| compound | space group | system | functional | remark | ω_max(Γ) [cm-1] | observed |
|---|---|---|---|---|---|---|
| HfPt₂Au | I4/mmm, tetragonal | +1% biaxial strain in the (001) plane, other dimensions held | PET-MAD-S 1.6 (machine-learned potential) | without LO-TO splitting | 138 | - |
| Ba₂AlTaO₆ | Fm3̄m, cubic | - | r2SCAN+D3(BJ)-ATM | without LO-TO splitting | 789 | - |
| V₃PtN | Pmmm, orthorhombic | - | PBEsol | without LO-TO splitting | 737 | - |
| Ta₂Pt | I4/mcm, tetragonal | - | EAM (force field) | without LO-TO splitting | 189 | - |
| Sr2AuP | R-3m | - | PBEsol | without LO-TO splitting | 213 | - |
| Sc₂Ru₃Ir | R3̄m, rhombohedral | - | r²SCAN | without LO-TO splitting | 291 | - |
| InAl₂As₃ | Imm2, orthorhombic | at 1 GPa | r²SCAN | without LO-TO splitting | 363 | - |
| La₃TaO₇ | Cmcm, orthorhombic | on the lattice of Y3TaO7 | r²SCAN | without LO-TO splitting | 947 | - |
| NiCo₅ | P2/m, monoclinic | - | PET-OMat-S (machine-learned potential) | without LO-TO splitting | 263 | - |
| zinc-blende MgSe | - | +2.25% biaxial strain in the (111) plane | r²SCAN | without LO-TO splitting | 265 | - |
| AuCu2Zn | P4/mmm | - | PBEsol | without LO-TO splitting | 213 | - |
| CdZn₂In₂O₆ | R3m, rhombohedral | +3% biaxial strain in the (11-20) plane | r²SCAN | without LO-TO splitting | 697 | - |
| LiBSe₂ | I4̄2d, tetragonal | at 4.5 GPa | BLYP | without LO-TO splitting | 588 | - |
| MnOsAl | P4/nmm | -1% uniaxial strain along [100] | HSE06 | without LO-TO splitting | 402 | - |
| HfSn2S6 | R-3 | at 2 GPa | r2SCAN+D3(BJ) | without LO-TO splitting | 341 | - |
| MgHg₄STe₄ | Imm2, orthorhombic | -2% uniaxial strain along [001] | r²SCAN | without LO-TO splitting | 309 | - |
| Cu₂CaGeTe₄ | I4̄2m, tetragonal | -0.8% biaxial strain in the (100) plane | r²SCAN | without LO-TO splitting | 225 | - |
| MgNi2Zn3 | P6/mmm | - | HSE06 | without LO-TO splitting | 312 | - |
| CaMgGa₃ | I4̄m2, tetragonal | on the lattice of CaZnGa3 | PET-MAD-S 1.6 (machine-learned potential) | without LO-TO splitting | 295 | - |
| Zr2RhHg | P4/mmm | - | HSE06 | doubtful: it relaxed to a cell whose proportions differ from the given one's by over 8%; without LO-TO splitting | 197 | - |
| Ni₂SiO₄ spinel | - | -1.6% biaxial strain in the (110) plane | rigid-ion Morse (force field) | without LO-TO splitting | 915 | unstrained Ni2SiO4 (spinel, Fd-3m): highest zone-centre phonon 849 cm⁻¹ (Raman) |
| Ga₄P₂AsSb | P3m1, trigonal | - | r²SCAN | without LO-TO splitting | 367 | - |
| BeHgGeSe4 | I-4 | - | PBEsol | without LO-TO splitting | 492 | - |
| Ti₄PtLi | P4/mmm, tetragonal | -2.4% biaxial strain in the (110) plane, other dimensions held | PBEsol | without LO-TO splitting | 430 | - |
| Ga2Al3O8 | C2/m | +1% biaxial strain in the (010) plane | r²SCAN | without LO-TO splitting | 771 | - |
| Ag2Cu2TiTe4 | I-42m | +0.75% biaxial strain in the (001) plane | PET-MAD-S 1.6 (machine-learned potential) | without LO-TO splitting | 265 | - |
| SbTe₅ | P2/m, monoclinic | - | PET-OMAD-S (machine-learned potential) | without LO-TO splitting | 139 | - |
| BeCu₂PbSe₄ | I4̄2m, tetragonal | - | PBEsol | without LO-TO splitting | 520 | - |
| RbPbTlBr₆ | P312, trigonal | -0.75% biaxial strain in the (11-20) plane | r²SCAN | without LO-TO splitting | 145 | - |
| VAgAl₂ | P4/mmm, tetragonal | - | PET-OMAD-S (machine-learned potential) | without LO-TO splitting | 330 | - |
| ZrWSe₄ | P2/m, monoclinic | - | r2SCAN+rVV10 | without LO-TO splitting | 277 | - |
| FeTaF₆ | Fm3̄m, cubic | - | PET-OMat-S (machine-learned potential) | without LO-TO splitting | 650 | - |